SnPb3Se2Te2 (P4/mmm, No. 123); PET-OMat-S (machine-learned potential); average volume per atom 32 Å3/atom
CoLa2MgO6 (R-3, No. 148), +1.6% uniaxial strain parallel to [0001]; PBEsol; net magnetic moment μ 0.1 Bohr magnetons per atom
GaIr4La2Ge3 (P-4m2, No. 115), lattice fixed to that of La2Ir4GaSi3; r2SCAN; average nearest-neighbor distance 2.595 Å; first-shell ⟨d⟩ at the Ge site 2.469 Å
TiW2S8 (P-3m1); r²SCAN+D3(BJ); theoretical energy gap 0.5 eV
Mo4CrSi3 (I4/mcm); MACE-MPA-0 (machine-learned potential); elastic modulus C44 90.93 GPa; νH 0.322; isotropic aggregate VP 7.170 km s⁻¹; shear sound speed (polycrystalline) 3.675 km s⁻¹; Debye temperature ΘD from the average sound velocity 512.5 K
Au2Pd9W (I4/mmm, No. 139); r2SCAN; density 13.80 g/cm^3; average nearest-neighbor distance 2.713 Å; a-axis length 5.640 Å; unit-cell parameter c 23.23 Å; ⟨dNN⟩ (W site, 12-fold coordination) 2.740 Å
cubic TaBiBa2O6 (Fm-3m, No. 225); HSE06@PBE; theoretical energy gap 3.8 eV [lab value: TaBiBa2O6 (R-3): band gap 3.2 eV (film, 40 nm, optical absorption)]
Mg2AlBiO6 (R3), +0.8% biaxial strain in the (0001) plane; r2SCAN (remark: doubtful); directionally averaged hole effective mass (harmonic mean) 2.189 m_0
Cu7S5SeTe (R3m, No. 160); PBEsol; theoretical energy gap 0.0 eV
ordered Hf0.5Zr0.5Si (P4/mmm, No. 123), +2% uniaxial strain parallel to [100]; r2SCAN; unit-cell parameter c 5.363 Å; density 6.951 g/cm^3; average nearest-neighbor distance 2.681 Å; shortest Hf–neighbor distance in the first coordination shell 2.681 Å; first-shell Hf bond distance (max.) 2.695 Å; avg. transverse strain εT -0.741 %
Hf3Nb3Ge2Si (P-62m); PBEsol; reflectance (589 nm) 57.10 %; real refractive index (589 nm) 3.618; real refractive index (193 nm) 1.811; imaginary refractive index (193 nm) 1.802
ordered Cd0.25Zn0.75O (R-3m, No. 166), +2% (0001) biaxial strain, out-of-plane dimension fixed; r2SCAN; average nearest-neighbor distance 2.202 Å; shortest Cd–neighbor distance in the first coordination shell 2.354 Å; first-shell Cd bond distance (max.) 2.354 Å
AlZn3Pt4 (I4/mmm, No. 139); r2SCAN; elastic modulus C33 264.6 GPa; elastic modulus C44 81.12 GPa; νH 0.324; isotropic aggregate VP 4.565 km s⁻¹; shear sound speed (polycrystalline) 2.330 km s⁻¹; Debye temperature ΘD from the average sound velocity 321.1 K
InHg2AgSe2S2 (P1, No. 1); PBEsol; energy relative to the ordered Fmm2 structure -0.651 meV atom⁻¹
C3H20Cl2N2O5Pt (P-1, No. 2), external pressure of 1 GPa; HSE06+D3(BJ); theoretical lowest direct band-gap energy E_dir 3.762 eV
Cr2Ti2N3 (I4/mmm, No. 139); r2SCAN; average volume per atom 10 Å3/atom